Computed values

Q: What does SevenNet-0+D3(BJ) (machine-learned potential) give for Cs2Na2ZrSe4 (#21)?
A: The volume per atom is 34.9 Å³/atom.

Q: What does PET-OMat-S (machine-learned potential) give for Ni3Fe3Cu2 (#65)?
A: The volume per atom is 11.4 Å³/atom.

As measured, Sc3InN (Pm-3m) has a volume of 17.60 Å³/atom (diffraction).
Task: estimate the vdW-DF-cx result for inverse perovskite Sc3InN.
Answer: volume per atom 17.5 Å³/atom

Q: What does PBEsol give for BaPtBiO6 (P-31m)?
A: The volume per atom is 16.1 Å³/atom.

Q: What does HSEsol give for SnPtO4 (#65) (-1.5% (100) biaxial strain)?
A: The volume per atom is 10.9 Å³/atom.

Q: What does PBEsol give for Au2AgSn4 (#166)?
A: The volume per atom is 23.5 Å³/atom.

Q: What does PBEsol give for Y4PtAl3 (#25) (-1.5% (010) biaxial strain)?
A: The volume per atom is 22.9 Å³/atom.

Task: estimate the r2SCAN+rVV10 result for MgCdNi4Ga2 (#65).
Answer: volume per atom 12.8 Å³/atom

When unstrained BaZrF6 (Cmme) is measured, the volume is 15.02 Å³/atom (293 K, diffraction).
Q: What does r2SCAN give for BaZrF6 (#225) (-0.75% (110) biaxial strain)?
A: The volume per atom is 24.3 Å³/atom.

In the lab, UAs (Fm-3m) shows a volume of 23.96 Å³/atom (diffraction).
Task: estimate the LDA result for UAs (P63/mmc) (started as wurtzite).
Answer: volume per atom 28.2 Å³/atom

Task: estimate the MACE-MPA-0 (machine-learned potential) result for Cu2CdO4 (#88) (-1.5% (001) biaxial strain).
Answer: volume per atom 11.0 Å³/atom

When SrRuO3 (Pnma) is measured, the volume is 12.08 Å³/atom (diffraction).
Q: What does r2SCAN give for SrRuO3 (P63/mmc)?
A: The volume per atom is 12.4 Å³/atom.